Calculated properties

As measured, AgIO3 (Pca21) has a formation enthalpy of -171.1 kJ/mol (298 K). PBE0 gives silver iodate in Pca21, #29 an energy of formation of -0.22 eV per atom. Experimentally, Ho (P63/mmc) has a = 3.578, c = 5.618 Å (α, hP2, 298 K). r2SCAN+D4 predicts that hcp holmium in P63/mmc, #194 has a lattice constant a of 3.567 Å and a lattice constant c of 5.704 Å. rVV10 gives Cr5Si3 in I4/mcm a spin moment of Cr of 0.00 μB and a spin moment of Si of 0.00 μB. Measurements on Li2In2SiS6 (Cc) find a volume of 21.87 Å³/atom (296 K, diffraction). DFT-HSE06 gives Li2In2SiS6 in Cc, #9 a volume of 22.5 Å³ per atom.